Computed values

Task: estimate the rev-vdW-DF2 result for VClBr3 [Pmn21].
Answer: total magnetic moment per atom 0.2 μB per atom

Task: estimate the LAK result for Y2InGaAl3Sb7 [Cm] (remark: doubtful: it includes the strain energy of another functional's geometry).
Answer: heat of formation -0.3 eV/atom

Q: What does HSE give for CsNaLiSb [#11]?
A: The electron band mass is 0.20 mₑ.

Q: What does AM05 give for CaC$_{2}$ (calcium carbide) [#139] (under biaxial strain of +1.5% in the (001) plane)?
A: The atomic volume is 16 Å^3/atom.
When unstrained CaC2 (P-1) is measured, the volume is 16.32 Å³/atom (diffraction).

Task: estimate the r2SCANh result for PbGe2SSe2 [Imm2].
Answer: computed band gap 0.9 eV

Q: What does LDA (VWN) give for TaNi2 [Fd-3m]?
A: The computed band gap is 0.0 eV.

Task: estimate the HSE06+D3 result for SnBiSe$_{3}$ [#148] (under biaxial strain of -1.6% in the (0001) plane).
Answer: computed minimum direct band gap 0.769 eV, ΔE vs. the undeformed cell 4.015 meV per atom and average in-plane stress (σ$_{xx}$ + σ$_{yy}$)/2 (tensile > 0) -1.355 GPa

Q: What does GGA-PBEsol give for rhombohedral LaAlO3 [R-3c] (+4.5% shear strain between [0001] and [11-20])?
A: The computed band gap is 3.4 eV.
When unstrained LaAlO3 (R-3c) is measured, the band gap is 5.6 eV (single crystal, optical measurement).

Q: What does r²SCAN give for ScTaN$_{2}$O [#99] (remark: doubtful)?
A: The electron band mass is 0.35 mₑ.

Task: estimate the r²SCAN result for ordered RbTa$_{0.25}$Nb$_{0.75}$N$_{2}$ [#81].
Answer: electron band mass 0.58 mₑ

Task: estimate the GGA-PBEsol result for ScPd8 [I4/mmm].
Answer: bulk modulus B 187 GPa

Task: estimate the PET-OMAD-S (machine-learned potential) result for Sn5S2Te3 [R-3m] (remark: without LO-TO splitting).
Answer: highest phonon wavenumber at q = 0 (without LO–TO splitting) 201 1/cm

Q: What does HSE give for Sn2Ge3 [R3m]?
A: The computed band gap is 0.0 eV.

Task: estimate the r²SCAN result for YV$_{2}$Ru$_{3}$ [#123] (at 3 gigapascals).
Answer: volume strain ε$_{V}$ -1.522 %

Q: What does GGA-PBEsol give for HfO$_{2}$ (hafnium oxide) [#137] (+0.8% axial strain in the [110] direction)?
A: The ΔE vs. the undeformed cell is 0.913 meV per atom and the uniaxial stress (tension positive) is 3.711 GPa.

Q: What does GGA-PBEsol give for ordered Nb$_{3}$Al$_{0.5}$Ga$_{0.5}$ [#38]?
A: The atomic volume is 17 Å^3/atom.

Q: What does GGA-PBEsol give for Hf$_{2}$MnPt$_{9}$ [#139] (remark: not the ground state)?
A: The computed band gap is 0.0 eV.

Task: estimate the rSCAN result for VNb$_{5}$Sn$_{2}$ [#115] (remark: doubtful: the cells may differ in a second way, such as a distortion that only some of them made, so their differences needn't come from the stated change).
Answer: density of states within about 0.2 eV of the Fermi energy 1.421 states/eV per atom

Task: estimate the HSE result for ScTi$_{2}$FeO$_{6}$ [#146] (remark: doubtful: the run may have ended in a false, metastable or unconverged electronic or spin state).
Answer: total magnetic moment per atom 0.3 μB per atom

Task: estimate the GGA-PBEsol result for MoNi4Pd2Zn [P-4m2].
Answer: density of states within about 0.2 eV of the Fermi energy 0.463 states/eV per atom

Q: What does SevenNet-0 (machine-learned potential) give for Y$_{3}$ZnN [#123]?
A: The bulk modulus B is 62 GPa.

Task: estimate the TM result for Sc$_{3}$NiGa$_{2}$Al$_{3}$ [#189].
Answer: density of states within about 0.2 eV of the Fermi energy 0.300 states/eV per atom

Q: What does GGA-PBEsol give for BaAl$_{2}$TiO$_{6}$ [#148]?
A: The lowest zone-center optical phonon frequency (negative if imaginary) is 69.83 1/cm, the ⟨ε$_{∞}$⟩ is 3.716, the absorption edge at α = 10 μm⁻¹ is 3.564 eV, the R at 589 nm is 12.58 %, the real part of the complex refractive index at 589 nm is 2.099 and the Im(ñ) at 589 nm is 0.000.

Q: What does DFT-LDA give for Cu3Au-type Pt$_{3}$In (+1.6% axial strain in the [110] direction)?
A: The atomic volume is 16 Å^3/atom.
Measurements on unstrained Pt3In (Pm-3m) find a volume of 15.86 Å³/atom (diffraction).

Q: What does MEAM (force field) give for L12 VPd$_{3}$ (+3% axial strain in the [001] direction)?
A: The ΔE vs. the undeformed cell is 4.463 meV per atom and the uniaxial stress (tension positive) is 3.410 GPa.

Task: estimate the DD-PBE0 result for Mg$_{2}$SnTe$_{4}$ [#121].
Answer: computed band gap 1.8 eV

Q: What does GGA-PBEsol give for Mn$_{5}$CuGa$_{4}$ [#123]?
A: The atomic volume is 13 Å^3/atom.

Q: What does MACE-MPA-0 (machine-learned potential) give for Mg$_{3}$Cu$_{2}$In$_{2}$ [#166]?
A: The bulk modulus B is 51 GPa.

Q: What does PBEsol+DMFT give for TiCl$_{2}$ (titanium dichloride) [#42]?
A: The largest persistent d-electron local moment in the paramagnet is 0.000 μB and the highest instantaneous on-site magnetic moment of the d electrons is 1.549 μB.

Q: What does GGA-PBEsol give for HgSnF6 [R-3]?
A: The atomic volume is 15 Å^3/atom.

Q: What does r2SCAN+D3(BJ) give for SmS2 [Pbcm]?
A: The total magnetic moment per atom is 1.6 μB per atom.

Task: estimate the PET-MAD-S 1.6 (machine-learned potential) result for Ag$_{2}$SbGaTe$_{4}$ [#39].
Answer: heat of formation -0.1 eV/atom